According to HSE06, BeIn2Te4 in I-4 has a theoretical electronic band gap of 1.8 eV.
According to r2SCAN linear response, mean field, BiCu4FePbS6 in Pmc21 has a mean-field Néel temperature T_N from linear-response theory of 699 K.
At the PBE level, Tm2WO6 (thulium tungsten oxide) in P42/mnm (remark: 4f moments left out) shows a net spin moment of 0.0 μB per atom.
According to HSE06, Li2ZnH4 (lithium zinc hydride) in Fd-3m has a theoretical electronic band gap of 3.9 eV.
At the r²SCAN level, Cs4CaCr3I12 (cesium calcium chromium iodide) in Im-3 shows a ΔEf of -1.3 eV atom⁻¹.
According to HSE06, AsClF4 in Cmcm has a theoretical min. direct gap of 5.40 eV.
According to DD-r2SCANH with spin-orbit coupling, Cs2NiO4 (cesium nickel oxide) in Pnma has a theoretical electronic band gap of 3.8 eV.
According to r²SCAN, ClFeHO in Cmc21 has a net spin moment of 0.0 μB per atom.
At the r²SCAN level, La2MoO6 (lanthanum molybdenum oxide) in P21/c shows a ΔEf of -3.1 eV atom⁻¹.
According to r²SCAN, melanothallite (Cl2Cu2O) has a volumetric mass density of 4.03 g/cc, a decomposition energy (negative if stable) of 3 meV/atom and a cohesive energy Ec of 3.40 eV atom⁻¹. In the lab, it shows a density of 4080 kg/m³.
According to HSE06, post-perovskite F3MgNa has a ΔEf of -3.3 eV atom⁻¹. In experiments on F3MgNa (Pnma), the formation enthalpy is -1702 kJ/mol, or -3.527 eV/atom (powder, 298 K, precipitation calorimetry).
According to r2SCAN+rVV10, elpasolite CoF6NaRb2 has an average volume per atom of 14 Å^3/atom.
According to r²SCAN, PaNi2B2 (protactinium nickel boride) in C2/c has a volumetric mass density of 10.26 g/cc, a decomposition energy (negative if stable) of 75 meV/atom, a cohesive energy Ec of 6.09 eV atom⁻¹ and a N(EF) of 0.70 per eV per atom.
At the HSEsol level, vacancy-ordered double perovskite Cl6Cs2Hf shows a theoretical min. direct gap of 5.55 eV, a volumetric mass density of 3.87 g/cc and a decomposition energy (negative if stable) of -68 meV/atom. Measurements on Cl6Cs2Hf (Fm-3m) find an optical gap of 5.6 eV (powder, photoluminescence excitation maximum of the intrinsic 375 nm emission) and a density of 3.9 g/cm³ (single crystal).
According to r²SCAN, CrFeH2O4 in Fdd2 has a net spin moment of 0.4 μB per atom.
According to PBE, FeVMoO7 (iron vanadium molybdenum oxide) in Cc has a volumetric mass density of 1.80 g/cc, a decomposition energy (negative if stable) of 75 meV/atom and a cohesive energy Ec of 5.71 eV atom⁻¹.
According to PBE, Lu3AuN in Pm-3m has a net spin moment of 0.2 μB per atom.
At the r²SCAN level, BNa2O3Rb in Pmmn (gap: G0W0, wavelength: 589, thickness: 500) shows a theoretical Kane energy parameter of the lowest vertical band-to-band transition of 0.00 eV.
At the r²SCAN level, CaGdAu2Ge2 (calcium gadolinium gold germanide) in P3m1 shows a volumetric mass density of 9.41 g/cc, a decomposition energy (negative if stable) of 28 meV/atom, a cohesive energy Ec of 4.26 eV atom⁻¹ and a N(EF) of 0.41 per eV per atom.
According to HSE06, Li2LuScTe4 (lithium lutetium scandium telluride) in P-3m1 has a theoretical electronic band gap of 1.4 eV.
According to r²SCAN, MgMn4Te5 (magnesium manganese telluride) in P4/nmm has a maximum magnetic moment on an individual atom of 4.18 μB, a Js of 0.00 T and a ferromagnetic stabilization energy relative to the lowest competing magnetic order of -370 meV per magnetic atom.
At the HSE06 level, YbHfO3 in R3c shows a theoretical min. direct gap of 2.15 eV.
According to r²SCAN, the Hf-Ti-Ir compound Hf3Ti2Ir3 in P63/mcm (remark: the magnetic order is undecided) has a net spin moment of 0.0 μB per atom.
At the r2SCAN+rVV10 level, KAg3TiS4 in P-43m shows a theoretical electronic band gap of 1.7 eV.